Within r²SCAN, Al8 Fe4 U1 [I4/mmm] (remark: the magnetic order is undecided) is found to have a largest site-resolved magnetic moment of 2.22 μ_B, a magnetic polarization J of 0.13 T, a magnitude of the spin polarization at the Fermi level of 9 % and an energy by which FM order is favored over the best competing order of -28 meV per magnetic atom. Experimentally, Al8 Fe4 U1 (I4/mmm) has an ordered moment of 1.08 μB (for Fe, the antiferromagnetic component of a canted Fe moment, at 4.2 K, by neutron diffraction, on a single crystal).
Within r²SCAN+U, copper(II) titanate (CuTiO3) [P-1] is found to have a largest site-resolved magnetic moment of 0.71 μ_B, a magnetic polarization J of 0.00 T and an energy by which FM order is favored over the best competing order of -5 meV per magnetic atom.
Within r²SCAN, F5 Li1 Ni2 [Cmcm] is found to have a largest site-resolved magnetic moment of 1.70 μ_B, a magnetic polarization J of 0.00 T and an energy by which FM order is favored over the best competing order of -19 meV per magnetic atom.
Within r²SCAN, Fe3Ge [Fm-3m] is found to have a largest site-resolved magnetic moment of 2.71 μ_B, a magnetic polarization J of 1.76 T, a magnitude of the spin polarization at the Fermi level of 47 % and an energy by which FM order is favored over the best competing order of 96 meV per magnetic atom. Experiment gives it a saturation moment per atom of 1.323 μB (saturation magnetisation). Experiment gives Fe3Ge (Pm-3m) an ordered moment of 2.2 μB (for Fe, magnetization and Mossbauer spectroscopy).
B1 Fe5 Ge2 [I4/mcm] was studied in r²SCAN (remark: the magnetic order is undecided), where its largest site-resolved magnetic moment equals 2.40 μ_B, its magnetic polarization J equals 1.43 T, its magnitude of the spin polarization at the Fermi level equals 45 % and its energy by which FM order is favored over the best competing order equals 1 meV per magnetic atom.
Within r²SCAN, Ba3 Ir2 O9 [R-3m] is found to have a largest site-resolved magnetic moment of 0.92 μ_B, a magnetic polarization J of 0.00 T and an energy by which FM order is favored over the best competing order of -139 meV per magnetic atom.
Within r²SCAN, Al1 Gd3 [Pm-3m] is found to have a largest site-resolved magnetic moment of 7.51 μ_B, a magnetic polarization J of 2.43 T, a magnitude of the spin polarization at the Fermi level of 34 % and an energy by which FM order is favored over the best competing order of 25 meV per magnetic atom.
F6 Ni1 Ti1 [R-3] was studied in r²SCAN+rVV10, where its largest site-resolved magnetic moment equals 1.72 μ_B, its magnetic polarization J equals 0.00 T and its energy by which FM order is favored over the best competing order equals -3 meV per magnetic atom.
Mg23Zn8FeTe32 [P-42m] was studied in r²SCAN+rVV10 (remark: the magnetic order is undecided), where its largest site-resolved magnetic moment equals 3.41 μ_B, its magnetic polarization J equals 0.02 T and its energy by which FM order is favored over the best competing order equals 0.0 meV per magnetic atom.
Ca23 Ge4 Ni1 O32 [Cmmm] was studied in HSE06 (remark: the magnetic order is undecided), where its largest site-resolved magnetic moment equals 1.74 μ_B and its magnetic polarization J equals 0.03 T.
erbium orthochromite (ErCrO3) [Pnma] was studied in r²SCAN+U+rVV10 (remark: 4f moments left out), where its largest site-resolved magnetic moment equals 2.36 μ_B, its magnetic polarization J equals 0.00 T and its energy by which FM order is favored over the best competing order equals -24 meV per magnetic atom. Experimentally, it has an ordered moment of 5.2 μB (orthorhombic perovskite, for Er, neutron diffraction).
U2Tc [Cmmm] was studied in r²SCAN+rVV10, where its largest site-resolved magnetic moment equals 1.28 μ_B, its magnetic polarization J equals 0.05 T, its magnitude of the spin polarization at the Fermi level equals 11 % and its energy by which FM order is favored over the best competing order equals -4 meV per magnetic atom.